Compound & Space group & Theory & Remark & Maximum zone-center phonon frequency (no LO-TO splitting) [cm⁻¹] & measured \\
\hline
chalcopyrite copper gallium diselenide & I$\bar{4}$2d & MACE-MPA-0+D3(BJ) (machine-learned potential) & without LO-TO splitting & 240 & highest zone-centre phonon = 257 cm⁻¹ (polarised infrared reflectivity) \\